Calculated properties

According to DFT-PBEsol, a neutral gold-on-platinum antisite in Ba2PtAuAs2 in P-6m2, no. 187 (relative to the pure elements, supercell of 24 atoms) has a formation energy of -0.02 eV. At the DFT-PBEsol level, C11b Zr2Pd shows a density of states N(E) averaged over approximately E_F ± 0.2 eV of 0.674 states/eV per atom and a mean Fermi speed of 4.256 10⁵ m/s. According to DFT-PBE, the (001) face of SnF2 in P4_12_12, no. 92 (6.3 Å thick film) has a VBM depth below vacuum of 5.49 eV. According to LAK, alpha-cristobalite SiO2 has a mean atomic volume of 14.0 Å^3/atom. As measured, it has a volume of 14.35 Å³/atom (diffraction). According to DFT-r2SCAN, the (001) face of rock salt NbC in Fm-3m, no. 225 (11.1 Å thick film) has a work function of 3.65 eV. In experiments on NbC (Fm-3m), the work function is 3.8 eV. At the DFT-PBE level, fluorite-type PtSn2 shows a density of states N(E) averaged over approximately E_F ± 0.2 eV of 0.343 states/eV per atom and a mean Fermi speed of 8.877 10⁵ m/s. According to r2SCAN+D3(BJ)-ATM, the (001) face of rock salt ScN (6.8 Å thick film) has a VBM depth below vacuum of 3.61 eV. At the DFT (LDA) level, an isolated sheet of epsilon-InSe in P-6m2, no. 187 (3-layer-thick film) shows a conduction band minimum below the vacuum level of 5.10 eV. Experimentally, InSe (layered, R3m) has an electron affinity of 4.45 eV (few layers). According to DFT-r2SCAN, thenardite (Na2SO4) in Fddd, no. 70 has a maximum zone-centre phonon frequency ω_max of the modelled cell of 1150 cm^-1. At the DFT-HSE06 level, W2MoS3Se3 in Cm, no. 8 shows a calculated E_g^dir of 1.833 eV. At the PBE+D3 level, the (010) face of ordered Ga0.5Al0.5N in Cm, no. 8 (7.9 Å thick film) (remark: doubtful: it includes the strain energy of another functional's geometry) shows an E_surf of 2.36 J/m². At the DFT-PBE level, the (110) surface of Ba2YTaO6 in Fm-3m (9.0 Å film) shows a calculated E_g^dir of 2.208 eV. Experimentally, bulk Ba2YTaO6 (Fm-3m) has a band gap of 4.6 eV (powder, diffuse reflectance). At the DFT-PBEsol level, nitrogen substituting for oxygen (next to 2 Sb) in TaSbO5 in Pm, no. 6 (1/20 substitution) shows a ΔE_sub of 4.55 eV. According to HSEsol, B3As2Sb in P3m1, no. 156 has a calculated electronic band gap of 1.28 eV. At the DFT-PBE level, a neutral tantalum-on-niobium antisite in ordered Ta0.5Nb0.5C in P-6m2, no. 187 (32 atoms/cell) (remark: doubtful: the k-mesh, or the interpolation on it, may be too coarse) shows a density of states N(E) averaged over approximately E_F ± 0.4 eV of 0.383 states/eV per atom. At the DFT-PBE level, TaW in Cmmm, no. 65 shows a formation energy of -0.06 eV per atom. At the r2SCAN+SOC level, an isolated sheet of YBr in P-3m1, no. 164 (3-layer-thick film) shows a work function of 4.51 eV. At the DFT-PBE level, ordered InTe0.5Se0.5 in P4/mmm, no. 123 (remark: without LO-TO splitting) shows a maximum zone-center phonon frequency (no LO-TO splitting) of 125 cm^-1. According to DFT-PBE, the (010) surface of Fe5Co in Cmmm (6.0 Å film) has a work function of 4.84 eV. According to PBE0@PBE, ordered MoS0.5Se1.5 in P3m1, no. 156 has a calculated largest E_g near the Fermi energy of 1.804 eV and a calculated gap between the highest occupied and lowest unoccupied levels of 1.804 eV. According to RPBE, the (101) face of SrCu2As2 in I4/mmm, no. 139 (7.7 Å thick film) (remark: doubtful: it includes the strain energy of another functional's geometry) has an E_surf of 0.56 J/m². At the DFT-PBE level, the (110) face of Rb2SiF6 in Fm-3m, no. 225 (12.2 Å thick film) shows an E_surf of 0.17 J/m². At the DFT-PBE level, an isolated sheet of 1T-TiSe2 in P-3m1, no. 164 (1-layer-thick film) (remark: doubtful: it includes the strain energy of another functional's geometry) shows a formation energy of -1.12 eV per atom. At the PBE+D3(BJ) level, a neutral sulfur-on-selenium antisite (site 7 of 7) in ordered W0.75Mo0.25S0.25Se1.75 in P3m1, no. 156 (relative to the pure elements, supercell of 36 atoms) shows a formation energy of -0.50 eV.